formula & space group & system & theory & result & measured \\
\hline
YRb3Cl6 & Fm-3m, no. 225 & - & an optimally tuned hybrid with spin-orbit coupling & computed electronic band gap 8.44 eV & - \\
BePtC2N2 & R3m, no. 160 & - & PBEsol, harmonic & minimum PBEsol ω_opt at Γ (< 0 if imaginary) 107 cm^-1; highest Γ-point phonon frequency without LO-TO splitting (PBEsol) 2201 cm^-1; lowest phonon frequency at cell-doubling q-points (PBEsol, negative if imaginary) 37 cm^-1; most negative imaginary-mode wavenumber calculated with the PBEsol functional (0 if none) 0 cm^-1; PBEsol highest phonon frequency ω_max 2220 cm^-1; ⟨ω_ph⟩ from PBEsol 570 cm^-1 & - \\
CoNiO3 & R-3m, no. 166 & double counting: following, kelvin: 600 & PBEsol+DMFT at 600 K & magnetic-ion contribution to the states at the poorer edge of the DMFT gap (0 if there is no gap or a wide band sets it) 0.0 % & - \\
BiK2BS4 & P21/m, no. 11 & - & r2SCAN+rVV10 & ρ 3.42 g/cm³; energy relative to competing phases 37 meV per atom; E_coh 3.82 eV per atom & - \\
ScLiRb2F6 & Fm-3m, no. 225 & - & DFT-HSE06 & computed electronic band gap 9.40 eV & - \\
Pt2LuSb & P63/mmc, no. 194 & - & DFT-PBE & total magnetic moment per atom 0.00 μB per atom & - \\
OsLi6O6 & R-3, no. 148 & - & DFT-r2SCAN & total magnetic moment per atom 0.00 μB per atom & - \\
InAs & I-4m2 & - & DFT-PBE & total magnetic moment per atom 0.00 μB per atom & - \\
AgLi2As & F-43m, no. 216 & - & DFT-HSE06 & computed E_g (direct) 0.33 eV & - \\
BiAgSBr2 & Cmcm, no. 63 & - & DFT-HSE06 & computed E_g (direct) 1.39 eV & - \\
MoBeO4 & P63, no. 173 & - & DFT-r2SCAN & average volume per atom 19.6 Å3/atom & - \\
KSi2BS6 & P1, no. 1 & - & DFT-r2SCAN & average volume per atom 21.0 Å3/atom & - \\
NbCsBr6 & F-43m, no. 216 & - & DFT-HSE06 & computed E_g (direct) 2.31 eV & - \\
AlMgLiF6 & P312, no. 149 & - & r2SCANh & average volume per atom 9.7 Å3/atom & - \\
TlNO3 & Pnma, no. 62 & - & DFT-PBEsol & average volume per atom 15.7 Å3/atom & - \\
Bi2O2Se & P-3m1, no. 164 & - & r2SCAN+rVV10 & average volume per atom 19.2 Å3/atom & Bi2O2Se (I4/mmm): volume 18.49 Å³/atom (diffraction) \\
Li3BeO5P & Pna21, no. 33 & - & DD-r2SCANH & computed electronic band gap 9.88 eV & - \\
TaMgLaBaO6 & I-4, no. 82 & - & DFT-r2SCAN & ρ 7.31 g/cm³; energy relative to competing phases 20 meV per atom; E_coh 6.64 eV per atom & - \\
NbC & P63/mmc, no. 194 & - & DFT-r2SCAN & average volume per atom 11.9 Å3/atom & NbC (Fm-3m): volume 11.16 Å³/atom (diffraction) \\
low kalsilite (AlKSiO4) & - & - & r2SCAN0 & average volume per atom 14.2 Å3/atom & volume 14.35 Å³/atom (diffraction) \\
MgAs2 & I4122, no. 98 & - & r2SCAN+rVV10 & formation energy per atom -0.41 eV per atom & - \\
Na3PaF8 & I4/mmm & - & DFT-HSE06 & computed electronic band gap 6.63 eV & - \\
Nb4Os7Si6 & Im-3m & - & DFT-PBE & average volume per atom 14.9 Å3/atom & - \\
ZnNiF5 & C2/c & - & r2SCAN+U & total magnetic moment per atom 0.00 μB per atom & - \\